First-principles data

At the r²SCAN level, tetragonal YOI in P4/nmm shows a formation energy of -3.0 eV atom⁻¹.
According to GGA-PBE, rhombohedral CuNaBr2 in R-3m has a K_0 of 12 GPa.
According to r²SCAN, orthorhombic RuCa2O4 in Pbca has a highest magnetic moment on any atom of 1.10 Bohr magnetons, a μ_0M_s of 0.00 T and an E(lowest non-FM order) − E(FM) of -2 meV per magnetic atom. In the lab, it shows an ordered moment of 1.3 μB (S-Pbca (insulating), for Ru, neutron powder diffraction).
According to r2SCAN+U, triclinic SnFeF6 in P-1 has a highest magnetic moment on any atom of 3.49 Bohr magnetons, a μ_0M_s of 0.00 T and an E(lowest non-FM order) − E(FM) of -2 meV per magnetic atom.